* ordered HgTe0.25S0.75 in R3m, No. 160: r²SCAN+rVV10 V/N 27.7 Å^3/atom
* ZnGaON in Pca21: DFT-HSE06 V/N 11.7 Å^3/atom
* Ruddlesden–Popper Sr3Sn2O7 in Cmc2_1, No. 36: DFT-HSE06 V/N 14.2 Å^3/atom; vs experiment: Sr3Sn2O7 (Cmcm): volume 14.12 Å³/atom (diffraction)
* K1 O2 Sm1 in R-3m, No. 166: DFT-r2SCAN V/N 17.1 Å^3/atom